gamma-CuTi-type TiAg, +1.6% uniaxial strain along [110], other dimensions held / rev-vdW-DF2 (remark: doubtful) / mean Fermi velocity: 3.474 10⁵ m/s
TlTaF6 in R-3 / HSE06 hybrid DFT (remark: doubtful: it relaxed to a cell whose proportions differ from the given one's by over 8%) / electron effective mass: 2.75 m_e
C$_{4}$Cl$_{4}$S$_{3}$ in P$\bar{1}$, triclinic, at 3 GPa / HSE06+D3 / longest distance from Cl to its first shell of neighbours: 2.027 Å / change in volume: -19.31 %
NiPd$_{3}$Au$_{3}$Al in C222, orthorhombic / SG4 (remark: doubtful: it includes the strain energy of another functional's geometry) / energy relative to the C2/c order: -7.472 meV/atom
C$_{2}$H$_{4}$N$_{2}$S$_{2}$ in P2$_{1}$/c, monoclinic / rVV10 (remark: doubtful) / hole mass (harmonic mean over directions): 1.605 m_e
MnHgSSe in P3m1, trigonal / MACE-MPA-0 (machine-learned potential) (remark: not the ground state; without LO-TO splitting) / highest zone-center phonon: 259 cm-1
GePb$_{2}$ in P$\bar{3}$m1, trigonal / r2SCAN meta-GGA / calculated band gap: 0.00 eV
S in C2/c, monoclinic, at 8 GPa / PET-OMAD-S+D3(BJ) (machine-learned potential) / volume: 17.3 Å³/atom [observed: S (Fddd) at ambient pressure: volume = 25.32 Å³/atom (diffraction)]